Computed values

[PET-OMat-S (machine-learned potential)] BaF4Ni [Cmc21], +1.5% uniaxial strain along [100]: atomic volume = 15.4 A^3/atom; vs measured: unstrained BaF4Ni (Cmc21): volume = 14.59 Å³/atom (296 K, diffraction)
[PBE] S2W, nanosheet, -0.75% biaxial strain in its plane: ionization potential = 5.69 eV
[PBE] NZr [P-6m2]: E_f = -1.42 eV/atom; vs measured: NZr (Fm-3m): formation enthalpy = -87 kcal/mol (298 K)
[HSE06@PBE] 19H-CSi [P3m1], -2.4% biaxial strain in the (0001) plane: calculated band gap = 2.78 eV; vs measured: unstrained CSi (6H, P63mc): band gap = 3.02 eV (298 K)